How well do first-principles methods describe elpasolite Cs2NaLuCl6 (Fm-3m)?

Lattice constant a: calculated: PBEsol 10.57 Å | measured: 10.655 Å (X-ray powder diffraction)
Formation energy: calculated: PBEsol -2.188 eV/atom; r2SCAN+rVV10 -2.524 eV/atom | measured: -2390 kJ/mol, or -2.48 eV/atom (formation enthalpy, ideal cryolite (elpasolite), cubic, single crystal, 298 K, solution calorimetry with thermochemical cycle)